Calculated properties

We ran MACE-MPA-0 (machine-learned potential) on Al4Ag3LiO8 [C2] and found that its formation energy is -2.22 eV per atom.
We ran r2SCAN+rVV10 on Pt3ZrSe8 [P2/m] and found that its density of states within about 0.4 eV of the Fermi level is 0.204 states/eV per atom.
We ran DFT-PBEsol on Ga3Sc2Y3N8 [Cm] (with the lattice vectors of Y3Sc2In3N8) and found that its electron effective mass is 0.54 electron masses.
When RuWO4 [Cmmm] (-1% (010) biaxial strain) is calculated with DFT-PBE, the density of states within about 0.2 eV of the Fermi level is 0.446 states/eV per atom, the energy relative to the unstrained cell is 4.319 meV/atom and the mean in-plane stress, positive in tension is -6.598 GPa.
We ran r2SCANh on SnGeSeS3 [P1] (uniaxially strained by -0.5% along [001]) and found that its computed band gap is 2.81 eV.
When MnRuO4 [Cmmm] is calculated with DFT-PBE (remark: doubtful), the volume is 10.1 Å³ per atom.
We ran DFT-PBEsol on Cu2HfSc [Pm] (remark: doubtful) and found that its mean distance to the nearest neighbour is 2.621 Å, its lattice constant a is 3.222 Å, its lattice constant b is 4.280 Å, its lattice constant c is 4.845 Å, its β of the conventional cell is 97.77 ° and its mean distance from the Hf site to its 7 nearest neighbours is 2.723 Å.
When NiCo2Fe [P3m1] (with the lattice vectors of IrCo2Ni) is calculated with DFT-PBE, the density of states within about 0.2 eV of the Fermi level is 0.993 states/eV per atom, the mean Fermi velocity is 2.777 10⁵ m/s, the spin polarisation near the Fermi level is -67.22 %, the largest spin moment on one atom is 2.657 μB, the Drude plasma energy (mean over directions) is 5.536 eV and the Drude plasma energy (in the basal plane) is 5.759 eV.
When AlGa3PAs3 [Cm] is calculated with GFN1-xTB (tight binding), the volume is 23.0 Å³ per atom.
When RhIr2 [P-3m1] (on the lattice of RhCo2) is calculated with DFT-PBEsol, the computed band gap is 0.00 eV.
We ran DFT (LDA) on In2AlAsSb2 [Imm2] and found that its volume is 29.4 Å³ per atom.
We ran PET-OMat-S (machine-learned potential) on Zn2Hg2S3Se [P3m1] (remark: without LO-TO splitting) and found that its highest zone-center phonon is 307 cm⁻¹.
We ran DFT-PBE on MoFeGa [I4mm] (+1.2% uniaxial strain along [001]) (remark: doubtful) and found that its density of states within about 0.2 eV of the Fermi level is 0.735 states/eV per atom and its mean Fermi velocity is 2.993 10⁵ m/s.
When NiCoSi4 [P4/mmm] is calculated with DFT-PBEsol, the density of states within about 0.2 eV of the Fermi level is 0.187 states/eV per atom.
We ran DFT-r2SCAN on a nanosheet of BiSbS3 (with the lattice vectors of BiSbSe3) and found that its computed smallest direct gap is 1.401 eV.
When Ga3B3N5As [P3m1] (-2.4% (0001) biaxial strain) is calculated with PBE+D3(BJ), the lattice constant a is 2.734 Å, the lattice constant c is 17.60 Å, the density is 5.633 g/cm³, the mean distance to the nearest neighbour is 1.745 Å, the shortest distance from As to its first shell of neighbours is 2.442 Å and the longest distance from As to its first shell of neighbours is 2.442 Å.
We ran PBE0 on orthorhombic InS [Pnnm] (remark: doubtful: the k-points may have missed a band edge, or a crossing of bands) and found that its computed band gap is 2.28 eV. In experiments on it, the band gap is 1.9 eV (single crystal, 300 K, optical measurements).
When NbNaO3 [Pna21] (-1.5% (001) biaxial strain) is calculated with DFT (LDA), the lattice constant a is 5.356 Å, the lattice constant b is 5.280 Å and the density is 4.897 g/cm³. In experiments on unstrained NbNaO3 (lueshite, Pbcm), the density is 4.44 g/cm³.
When ordered Ga0.5Al0.5Sb [Pmc21] is calculated with PBE+D3 (remark: doubtful), the electron effective mass is 0.08 electron masses.
When O3-CrKO2 is calculated with WC+U (remark: not the ground state), the largest spin moment on one atom is 2.736 μB.
We ran DFT-HSE06 on TiZrHf2O8 [I-42m] and found that its computed smallest direct gap is 5.200 eV.
When cubic TiCaO3 [Pm-3m] is calculated with DFT-r2SCAN, the bulk modulus is 195 GPa. Measurements on TiCaO3 (Pnma) find a bulk modulus of 179 GPa.
When TiCdO3 [R-3c] is calculated with DFT-PBEsol, the density is 6.272 g/cm³, the mean distance to the nearest neighbour is 2.009 Å, the lattice constant a is 5.347 Å, the lattice constant c is 13.36 Å and the mean distance from the Cd site to its 3 nearest neighbours is 2.200 Å. Measurements on TiCdO3 (orthorhombic, Pnma) find a density of 6.5 g/cm³ (298 K).
We ran DFT-PBEsol on Cr3O [P-31c] (uniaxially strained by +2.4% along [0001], zero transverse strain) (remark: doubtful) and found that its uniaxial stress, positive in tension is 8.199 GPa.
When a nanosheet of Bi2Se3 is calculated with revTPSS, the electron affinity is 5.04 eV.
We ran PET-OMAD-S (machine-learned potential) on Zr2V2WRe [C2/m] (+1.5% shear strain between [010] and [100]) and found that its energy relative to the unstrained cell is 0.521 meV/atom and its shear stress is 0.682 GPa.
We ran DFT (LDA) on Sc2InN3 [C2/m] (-2.4% biaxial strain in the (001) plane, other dimensions held) and found that its hole mass (harmonic mean over directions) is 0.449 m_e and its mean in-plane stress, positive in tension is -14.46 GPa.
We ran DFT-PBEsol on In2AuNi3 [I4mm] and found that its formation energy is -0.06 eV per atom.
When cubic ZrO2 (pressure: 16 GPa) is calculated with DFT (LDA), the lowest optical phonon at the zone centre (negative if imaginary) is 325.6 cm⁻¹.
We ran DFT (LDA) on Se [P3121] (uniaxially strained by +1.5% along [0001]) (remark: doubtful: the gap is so narrow that the bands may be inverted) and found that its electron effective mass is 0.06 electron masses.
When MoNiSi [F-43m] (on the lattice of TaNiSi) is calculated with MACE-MPA-0 (machine-learned potential) (remark: without LO-TO splitting), the highest zone-center phonon is 229 cm⁻¹.
When TiHfPb2S6 [Pmm2] is calculated with PBEsol+U (remark: doubtful: it relaxed to a cell whose proportions differ from the given one's by over 8%), the volume is 23.6 Å³ per atom.